Calculated properties

In the lab, MgO (Fm-3m) shows a volume of 9.44 Å³/atom (diffraction).
Task: estimate the r2SCAN meta-GGA result for sodalite-type magnesium oxide.
Answer: mean atomic volume 14 Å^3/atom

As measured, unstrained Fe (Im-3m) has a saturation moment per atom of 2.22 μB (from saturation magnetisation).
Task: estimate the DFT (PBEsol) result for cubic Fe (iron) [Fm3̄m] ((110) biaxial strain, ε = +4.5%).
Answer: net magnetization 1.1 Bohr magnetons per atom

Task: estimate the MACE-MPA-0 (machine-learned potential) result for Co2CuAl [P-6m2] (remark: without LO-TO splitting).
Answer: highest-frequency Γ mode without LO–TO splitting 314 cm-1

Task: estimate the SevenNet-0 (machine-learned potential) result for a 2D sheet of TlI (thallium iodide) (strained +2% along both in-plane axes) (remark: without LO-TO splitting).
Answer: highest-frequency Γ mode without LO–TO splitting 82 cm-1

Task: estimate the DFT (PBE) result for monoclinic ordered Hf₀.₅Zr₀.₅N [C2/m] (uniaxially strained by +2% along [100]).
Answer: length of lattice vector a 10.92 Å, unit-cell parameter b 3.206 Å, length of lattice vector c 11.15 Å, crystallographic density D_x 10.30 g/cm^3, ⟨d_NN⟩ 2.266 Å and shortest N nearest-neighbour distance 2.253 Å

Task: estimate the r2SCAN+rVV10 result for monoclinic Sn₂Si₄C₅Ge [Cm] (sheared by +4.5% between the [010] and [100] axes).
Answer: calculated direct gap E_g,dir 0.285 eV

Task: estimate the r2SCAN meta-GGA result for monoclinic hafnium zirconium vanadium nitride (Hf₂Zr₃VN₆) [C2] (uniaxially strained by -1.5% along [010]).
Answer: mean atomic volume 11 Å^3/atom

Q: What does DFT (PBEsol) give for hexagonal HfSiC₂ [P6₃mc]?
A: The E_f is 0.0 eV/atom.

Task: estimate the DFT (PBE) result for tetragonal HfNb₂CN₂ [I4mm].
Answer: density of states within about 0.2 eV of the Fermi energy 0.304 states/eV per atom, isotropically averaged Drude plasma energy 7.128 eV, ab-plane unscreened plasma frequency 8.639 eV, ω_p ∥ c 1.786 eV, directionally averaged resistivity–mean free path product 8.278 10⁻¹⁶ Ω m² and in-plane ρ_0 × λ (⊥ c) 5.663 10⁻¹⁶ Ω m²

Task: estimate the DFT (PBE) result for tetragonal Cs₂Mg₂SbBi [P4mm].
Answer: elastic stiffness coefficient c13 8.34 GPa, elastic stiffness coefficient c33 16.85 GPa and elastic stiffness coefficient c44 7.54 GPa

When unstrained PbS (Fm-3m) is measured, the band gap is 0.41 eV (direct).
Q: What does GW (G₀W₀@PBE) give for rock-salt lead sulfide (uniaxially strained by +1.5% along [001])?
A: The calculated bandgap energy is 0.7 eV.

Q: What does DFT (PBEsol) give for trigonal Pb₃Si₃CGe₅ [P3m1]?
A: The mean atomic volume is 24 Å^3/atom.

Task: estimate the DFT (PBEsol) result for tetragonal lanthanum yttrium aluminum oxide (LaYAl₂O₆) [I4̄2m] (uniaxially strained by -0.8% along [100]).
Answer: electron effective mass m* 0.63 m_e

Q: What does optB88-vdW give for orthorhombic SnSi₂Ge₃ [C222] (remark: doubtful: the gap is so narrow that the bands may be inverted)?
A: The m_h* (harmonic average over directions) is 0.067 m_e.

Q: What does PET-MAD-S 1.6 (machine-learned potential) give for B2 W₀.₅Mo₀.₅ [Pm3̄m] ((001) biaxial strain, ε = +1.5%) (remark: without LO-TO splitting)?
A: The highest-frequency Γ mode without LO–TO splitting is 176 cm-1.

Q: What does TASK give for hexagonal calcium mercury lead selenide (CaHgPbSe₃) [P6̄]?
A: The m_h* (harmonic average over directions) is 0.524 m_e.